DFT results

Ag2SnPbBr6 in Cm, +1% biaxial strain in the (001) plane by LDA → mean atomic volume 33.6 Å³ per atom
BaCu2O2 in I41/amd, no. 141 by LC-ωPBE → mean atomic volume 16.4 Å³ per atom [lab value: volume 16.48 Å³/atom (diffraction)]
BeHg3Te4 in I-42m by TPSSh → mean atomic volume 32.0 Å³ per atom
Hg5S4Se in Imm2 by r2SCAN → mean atomic volume 26.7 Å³ per atom
rocksalt PbSe in Fm-3m, no. 225, uniaxial [111] strain of -3.6% by LDA → mean atomic volume 27.2 Å³ per atom [lab value: unstrained PbSe (Fm-3m): volume 28.71 Å³/atom (diffraction)]
Mg2PI in R3m, no. 160 by PBEsol → mean atomic volume 24.2 Å³ per atom
Ca2IrZnC in P4/mmm by PET-OMat-S (machine-learned potential) → mean atomic volume 20.2 Å³ per atom
Ag2ZnGeSe3S in Cm, no. 8 by r2SCAN → mean atomic volume 23.9 Å³ per atom
NbInPb in Cmcm, no. 63 by r2SCAN+SOC → mean atomic volume 22.0 Å³ per atom
SnGe in C2/m, no. 12, under an applied pressure of 2 GPa by LDA → mean atomic volume 26.3 Å³ per atom
MnNi7 in Fm-3m, no. 225, -2.25% (001) biaxial strain by MACE-MPA-0 (machine-learned potential) → mean atomic volume 10.9 Å³ per atom
Nb2Pd in I4/mcm, no. 140 by r2SCAN → mean atomic volume 17.4 Å³ per atom
AgIn2NiBiSb in C2, no. 5 by HSE06 → mean atomic volume 22.0 Å³ per atom
In3AlS6 in Cm, no. 8, under an applied pressure of 2 GPa by rVV10 → mean atomic volume 22.2 Å³ per atom
Ga2O3 in Pnma by PBEsol (remark: doubtful: the cells may differ in a second way, such as a distortion that only some of them made, so their differences needn't come from the stated change) → mean atomic volume 11.8 Å³ per atom [lab value: Ga2O3 (C2/m): volume 10.44 Å³/atom (273 K, diffraction)]
Rh in R-3m, no. 166 by SOGGA → mean atomic volume 13.4 Å³ per atom [lab value: Rh (Fm-3m): volume 13.75 Å³/atom (diffraction)]